{"formula": "C11b WSi2", "xc": "PBEsol", "formation energy [eV per atom]": -0.45, "expt.": "formation enthalpy -22.168 kcal/mol (298 K)"}
{"formula": "CsCl-type CoSi", "sg": "Pm-3m", "xc": "PBE", "formation energy [eV per atom]": -0.32, "expt.": "CoSi (P213): formation enthalpy -95 kJ/mol, or -0.49 eV per atom (give or take 0.021, at 298 K, by Knudsen effusion mass spectrometry)"}
{"formula": "TaNbC2", "sg": "P-3m1", "xc": "PET-OMAD-S (machine-learned potential)", "elastic constant C44 [GPa]": 155.1, "Poisson's ratio (Hill average)": 0.261, "longitudinal speed of sound in a polycrystal [km/s]": 6.815, "transverse speed of sound in a polycrystal [km/s]": 3.877, "elastic Debye temperature [K]": 570.3}
{"formula": "AlBNP", "sg": "Pmm2", "xc": "vdW-DF-C09", "remark": "doubtful: it includes the strain energy of another functional's geometry", "formation energy [eV per atom]": 0.15}
{"formula": "LiScAs2O7", "sg": "C2", "case": "-1.2% uniaxial strain along [100]", "xc": "PBEsol", "lattice constant a [Å]": 6.685, "lattice constant b [Å]": 8.609, "lattice constant c [Å]": 4.898, "density [g/cm³]": 3.808, "mean distance to the nearest neighbour [Å]": 1.762, "shortest distance from Li to its first shell of neighbours [Å]": 2.070, "expt.": "LiScAs2O7 (C2): a = 6.79, b = 8.532, c = 4.845 Å (single crystal, 293 K, single-crystal X-ray diffraction, on the paper's own axes)"}
{"formula": "AlB3N3As", "sg": "Pmm2", "xc": "MS2", "remark": "doubtful", "mean electron effective mass [electron masses]": 0.59}
{"formula": "SnTiS4", "sg": "Cmmm", "xc": "PBEsol", "density of states within about 0.2 eV of the Fermi level [states/eV per atom]": 0.142}
{"formula": "Pd3Co", "sg": "P-6m2", "case": "at p = 2 GPa", "xc": "optB88-vdW", "density of states at the Fermi level [states/eV per atom]": 1.304, "spin polarisation near the Fermi level [%]": -33.05, "largest spin moment on one atom [μB]": 1.890, "expt.": "Pd3Co (alloy, Fm-3m) at ambient pressure: ordered moment 2 μB (for Co, neutron diffuse scattering)"}